First-principles data

[DFT-PBE] LiMn2O4 in Fd-3m: largest atomic moment = 2.95 μB, magnetisation = 1.14 T
[DFT-PBE] GaCr3MoSe8 in Cm: largest atomic moment = 2.07 μB, magnetisation = 0.13 T, lead of parallel spins over the best other order = -34 meV per magnetic atom
[r²SCAN+U] Rb2TiVCl6 in P-3m1: largest atomic moment = 2.47 μB, magnetisation = 0.00 T, lead of parallel spins over the best other order = -1 meV per magnetic atom
[DFT-r2SCAN] LiPtF6 in R-3: largest atomic moment = 0.37 μB, magnetisation = 0.12 T, size of the spin polarisation at Fermi level = 100 %, lead of parallel spins over the best other order = 5 meV per magnetic atom
[r²SCAN+U] Ba2CeWO6 in R-3: largest atomic moment = 0.94 μB, magnetisation = 0.15 T, lead of parallel spins over the best other order = 4 meV per magnetic atom
[DFT-r2SCAN] D03 Fe3Co in Fm-3m: largest atomic moment = 2.87 μB, magnetisation = 2.48 T, size of the spin polarisation at Fermi level = 21 %, lead of parallel spins over the best other order = 290 meV per magnetic atom [expt.: Fe3Co (phase not stated): saturation magnetisation 2.504 T (298 K)]
[DFT-PBE] U2H2Te in I4/mmm: largest atomic moment = 1.11 μB, magnetisation = 0.49 T, size of the spin polarisation at Fermi level = 23 %, lead of parallel spins over the best other order = 10 meV per magnetic atom
[r²SCAN+U+rVV10] Co3CrI8 in C2/m: largest atomic moment = 3.72 μB, magnetisation = 0.00 T, lead of parallel spins over the best other order = -9.3 meV per magnetic atom
[DFT-r2SCAN] ZnCrVO4 in Imma (remark: the magnetic order is undecided): largest atomic moment = 2.38 μB, magnetisation = 0.16 T, lead of parallel spins over the best other order = -59 meV per magnetic atom
[r²SCAN+D3] CuMg(OH)4 in Pm: largest atomic moment = 0.70 μB, magnetisation = 0.00 T, lead of parallel spins over the best other order = -3 meV per magnetic atom
[r²SCAN+U+rVV10] Tl3MoCl5 in Cmcm: largest atomic moment = 2.84 μB, magnetisation = 0.00 T, lead of parallel spins over the best other order = -41 meV per magnetic atom
[DFT-r2SCAN] KMnCl3 in Pnma: largest atomic moment = 4.38 μB, magnetisation = 0.00 T, lead of parallel spins over the best other order = -2 meV per magnetic atom [expt.: ordered moment 4.6 μB (α, for Mn)]
[r²SCAN+U] Mn2ScWO6 in P1: largest atomic moment = 4.12 μB, magnetisation = 0.00 T, lead of parallel spins over the best other order = -19 meV per magnetic atom
[r²SCAN+rVV10] KMnP in P4/nmm: largest atomic moment = 3.88 μB, magnetisation = 0.00 T, lead of parallel spins over the best other order = -679 meV per magnetic atom [expt.: ordered moment 3.96 μB (powder, for Mn, 12 K, neutron diffraction)]
[r²SCAN+rVV10] Cr2S2Cl in Pnma: largest atomic moment = 3.36 μB, magnetisation = 0.88 T, size of the spin polarisation at Fermi level = 100 %, lead of parallel spins over the best other order = 5 meV per magnetic atom
[DFT-PBE] Ta3VO6 in P6_3/mcm: largest atomic moment = 1.75 μB, magnetisation = 0.21 T, size of the spin polarisation at Fermi level = 86 %, lead of parallel spins over the best other order = 30 meV per magnetic atom
[DFT-r2SCAN] Eu2RhPd in Amm2: largest atomic moment = 6.71 μB, magnetisation = 0.00 T, size of the spin polarisation at Fermi level = 0.0 %, lead of parallel spins over the best other order = -5 meV per magnetic atom
[DFT-r2SCAN] BaFeI4 in P2_1/m: largest atomic moment = 3.48 μB, magnetisation = 0.00 T, lead of parallel spins over the best other order = -57 meV per magnetic atom
[DFT-r2SCAN] Co9Ni in P-3m1: largest atomic moment = 1.95 μB, magnetisation = 1.86 T, size of the spin polarisation at Fermi level = 66 %, lead of parallel spins over the best other order = 56 meV per magnetic atom
[r²SCAN+U] LaTiO3 in R-3c: largest atomic moment = 0.63 μB, magnetisation = 0.00 T, lead of parallel spins over the best other order = -11 meV per magnetic atom [expt.: LaTiO3 (orthorhombic perovskite, GdFeO3-type, Pnma): ordered moment 0.57 μB (for Ti, neutron powder diffraction); LaTiO3 (phase not stated): saturation moment per atom 0.0014 μB (polycrystal, 4.2 K, weak ferromagnet, approximate value)]
[r²SCAN+rVV10] CsMoI4 in R3m: largest atomic moment = 2.32 μB, magnetisation = 0.14 T
[DFT-PBEsol] KLiMn2O5 in P1: largest atomic moment = 2.28 μB, magnetisation = 0.00 T, lead of parallel spins over the best other order = -32 meV per magnetic atom
[DFT-r2SCAN] U2BC2 in I4/mmm: largest atomic moment = 0.39 μB, magnetisation = 0.00 T, size of the spin polarisation at Fermi level = 0.0 %, lead of parallel spins over the best other order = -36.1 meV per magnetic atom
[r²SCAN+U] CsMn2O3 in C222_1 (remark: the magnetic order is undecided): largest atomic moment = 3.87 μB, magnetisation = 0.00 T, lead of parallel spins over the best other order = -52 meV per magnetic atom